{"formula": "Cu2CdSiS4", "sg": "Pmn21", "case": "+1.5% uniaxial strain along [010]", "xc": "DFT-PBEsol", "volume per atom [Å³ per atom]": 19, "experiment": "unstrained Cu2CdSiS4 (Pmn21): volume 19.24 Å³/atom (diffraction)"}
{"formula": "rhombohedral Al4C3", "sg": "R-3m", "xc": "vdW-DF3-opt1", "calculated VBM–CBM gap [eV]": 1.4, "experiment": "band gap 3.0 eV (approximate value)"}
{"formula": "CdPb₃S₃Se", "sg": "Pmmm, #47", "xc": "HSEsol", "calculated VBM–CBM gap [eV]": 0.3}
{"formula": "Cs₂F₃O₃RbW", "sg": "R3, #146", "xc": "DFT-PBEsol", "remark": "doubtful", "harmonic mean of the directional hole effective masses [m0]": 5.361}
{"formula": "Hg2CuTi-type CoGaTi₂", "xc": "TASK", "remark": "doubtful", "net magnetization [μ_B/atom]": 0.5}
{"formula": "Mg2SiO4", "sg": "Fd-3m", "case": "-1.2% biaxial strain in the (001) plane", "xc": "DFT-r2SCAN", "static relative permittivity": 7, "experiment": "unstrained Mg2SiO4 (forsterite, Pnma): static permittivity 6.22 (298 K, at 1 MHz)"}
{"formula": "Be2Sn2P3Bi", "sg": "C2", "xc": "PET-MAD-S 1.6 (machine-learned potential)", "ΔHf [eV/atom]": -0.1}
{"formula": "cubic BaSi₂", "case": "under biaxial strain of -2% in the (111) plane", "xc": "mBJ", "calculated VBM–CBM gap [eV]": 0.3, "experiment": "unstrained BaSi2 (orthorhombic, BaSi2 type, Pnma): band gap 1.3 eV (300 K, indirect; one of two listed values)"}
{"formula": "BiS₃Sc", "sg": "R3c, #161", "case": "under uniaxial strain of -1.6% in the [1-100] direction", "xc": "DFT-r2SCAN", "strain-induced change in total energy [meV/atom]": 1.275, "uniaxial stress (tension positive) [GPa]": -1.069}
{"formula": "CsKMgSe₂", "sg": "I-4m2, #119", "xc": "DFT-PBEsol", "ΔHf [eV/atom]": -1.0}
{"formula": "TaV", "sg": "P4/nmm, #129", "xc": "revTPSS", "density of electronic states g(E) within roughly 0.2 eV on either side of the Fermi level [states/eV per atom]": 1.530, "average Fermi velocity [10⁵ m/s]": 3.978}
{"formula": "CuSr₂Zn", "sg": "R3m, #160", "xc": "DFT-HSE06", "min. optical phonon freq. at Γ (imag. as negative) [1/cm]": 64.58}